With PBEsol, we obtain for GaBN2 [P3m1] an εs of 10.5. With MACE-MPA-0 (machine-learned potential), we obtain for Ag2 Co5 Cu1 [P3m1, no. 156] a polycrystalline shear modulus in the Voigt-Reuss-Hill approximation of 53.49 GPa, a Young's modulus (Voigt–Reuss–Hill average) of 142.5 GPa, an elastic constant C11 of 252.4 GPa, an elastic constant C12 of 132.3 GPa, an elastic constant C13 of 72.33 GPa and an elastic constant C33 of 226.1 GPa. Calculations on Mo1 N2 Zr1 [P-6m2, no. 187] (+2% (10-10) biaxial strain, out-of-plane dimension fixed) with PBE (remark: doubtful) yield a mean Fermi velocity ⟨vF⟩ of 2.363 10⁵ m/s. With r2SCAN, we obtain for B11 TiCu (remark: doubtful: it includes the strain energy of another functional's geometry) a formation energy of -0.14 eV/atom. Experiment gives it a formation enthalpy of -19.2 kJ/mol (powder, high-temperature calorimetry). With PBE0, we obtain for ordered Ga0.6Al0.4As0.2Sb0.8 [Imm2, no. 44] (+6.75% shear, axes [100] and [001]) (remark: doubtful: the step to a band edge, which was taken from another method's bands, may not hold here) a computed smallest valence-to-conduction band gap at the same k-point of 1.360 eV. Calculations on strontium hydride chloride [P63/mmc, no. 194] with PBEsol yield a lowest optical phonon frequency at Γ (imaginary shown as negative) of 82.84 cm-1. Calculations on ordered In0.5Al0.5YN2 [P-4m2, no. 115] with SCAN yield a V/N of 14.9 Å^3/atom. Calculations on MnP-type iridium monosilicide (using the PtSi cell parameters) with PBEsol yield a D(E) averaged from about 0.2 eV below to about 0.2 eV above EF of 0.578 states/eV per atom. With PBEsol, we obtain for a freestanding sheet of Mo1 S4 V1 (using the NbMoS4 cell parameters) an average nearest-neighbor distance of 2.371 angstrom, a geometric thickness (center to center of the outermost atoms) of 2.985 angstrom and an average V-site bond length (6 nearest neighbors) of 2.364 angstrom. With r2SCAN, we obtain for MnFe2Pd3Ni6 [Pmm2] (+2.4% biaxial strain in the (001) plane) a D(E) averaged from about 0.4 eV below to about 0.4 eV above EF of 0.556 states/eV per atom, a spin polarisation of the electronic states near the Fermi level of -49.53 % and a maximum atom-resolved spin moment of 3.789 μB. Calculations on Ba2 O6 Pb1 Zr1 [I4/m, no. 87] (biaxially strained by +1.6% in the (001) plane) with MACE-MPA-0 (machine-learned potential) yield an E_strained − E_unstrained of 5.478 meV per atom and a mean biaxial stress (tension positive) of 3.400 GPa. With Stillinger-Weber (force field), we obtain for ordered Hg0.25Zn0.75Se0.5Te0.5 [Pmm2, no. 25] (biaxially strained by +1% in the (001) plane) an E_strained − E_unstrained of 1.273 meV per atom and a mean biaxial stress (tension positive) of 0.753 GPa. Calculations on Pb5 Si2 Sn1 [P3m1, no. 156] (external pressure of 3 GPa) with PBE yield a D(E) averaged from about 0.2 eV below to about 0.2 eV above EF of 0.240 states/eV per atom. Calculations on Pb5C4Ge [R3m] with PET-OMAD-S (machine-learned potential) yield an elastic constant C44 of 19.66 GPa, a Poisson's ratio (Hill) of 0.348, a vL (polycrystal) of 3.341 km/s, a polycrystalline transverse sound velocity of 1.612 km/s and a θD from elastic constants of 197.1 K. With PBE, we obtain for Co3 In1 Si6 [R-3m, no. 166] a formation energy of -0.38 eV/atom. With SevenNet-l3i5 (machine-learned potential), we obtain for copper disulfide [Pa-3, no. 205] (initially orthorhombic Pbca) (remark: doubtful: it includes the strain energy of another functional's geometry) a formation energy of -0.10 eV/atom. With PBE, we obtain for Sn2PbS3 [P-3m1] a theoretical density of 5.815 g/cm3, an average nearest-neighbor distance of 2.941 angstrom, a lattice parameter a of 4.176 angstrom, a length of lattice vector c of 10.22 angstrom and an average Pb-site bond length (6 nearest neighbors) of 2.993 angstrom. With rev-vdW-DF2, we obtain for ordered Sn0.5Ge0.5Se [Pmn21, no. 31] (biaxially strained by -1.5% in the (010) plane) a longest Sn bond length in the first coordination shell of 2.800 angstrom and a relative change in the (010) interplanar spacing of 0.720 %. With vdW-DF-C09, we obtain for Co1 Ni2 Ru2 Si10 [R3m, no. 160] a V/N of 13.9 Å^3/atom. With r2SCAN+rVV10, we obtain for TiRu3O8 [C2/m] (-1% uniaxial strain along [001]) a D(E) averaged from about 0.4 eV below to about 0.4 eV above EF of 0.635 states/eV per atom. With LDA, we obtain for SnCdO2 [Cm] (on the lattice of SnGeO2) a reciprocal of the direction-averaged inverse hole effective mass of 0.871 mₑ. With PBE+D3(BJ), we obtain for Mo3 Nb1 S7 Se1 [P3m1, no. 156] (biaxially strained by -1% in the (0001) plane) a V/N of 17.6 Å^3/atom. With PBEsol, we obtain for ordered HgSe0.75S0.25 [P-43m, no. 215] a lowest optical phonon frequency at Γ (imaginary shown as negative) of 19.58 cm-1. With GFN1-xTB (tight binding), we obtain for silicon carbide [Pmm2, no. 25] (remark: without LO-TO splitting) a maximum zone-center phonon frequency (no LO-TO splitting) of 800 cm-1. When SiC (3-layer polytype, F-43m) is measured, the highest zone-centre phonon is 795 cm⁻¹ (Raman). Calculations on body-centered tetragonal tin [I4/mmm, no. 139] with PBEsol yield a V/N of 26.2 Å^3/atom. In the lab, it shows a volume of 29.51 Å³/atom (diffraction). Calculations on As3 Ga7 P4 [Cm, no. 8] with PBE yield a CBM effective mass of 0.08 mₑ. Calculations on ordered LiTa0.5Nb0.5O3 [R-3, no. 148] (biaxially strained by +1.2% in the (0001) plane) with MACE-MPA-0 (machine-learned potential) yield a V/N of 11.2 Å^3/atom. With AM05, we obtain for perovskite SrBiO3 (biaxially strained by +4.5% in the (001) plane) a computed band gap of 0.37 eV. Calculations on tetragonal perovskite lead titanate (uniaxial strain ∥ [110]: -1.5%) with revPBE yield an E_strained − E_unstrained of 1.759 meV per atom and a uniaxial stress (tension positive) of -2.526 GPa. Calculations on I1 Sb1 Zn2 [P-6m2, no. 187] (external pressure of 0.5 GPa) with PET-OMat-S (machine-learned potential) yield a V/N of 25.8 Å^3/atom. With PBEsol, we obtain for low cristobalite (silica) a lowest optical phonon frequency at Γ (imaginary shown as negative) of 44.01 cm-1, a mean high-frequency relative permittivity of 2.252, a n∞ (orientational average) of 1.501 and an optical anisotropy Δn (ne − no) of -0.004. As measured, it has an electronic permittivity of 2.2 (along c), a refractive index of 1.487 (low-cristobalite, at 589 nm, 298 K, synthetic, mean index, white light, immersion) and a size of the birefringence of 0.003 (β-cristobalite (low), at 589 nm). With PBEsol, we obtain for a freestanding sheet of Sb1 Sc1 Se2 Te1 a lattice parameter a of 3.984 angstrom, an average nearest-neighbor distance of 2.793 angstrom and a geometric thickness (center to center of the outermost atoms) of 6.721 angstrom.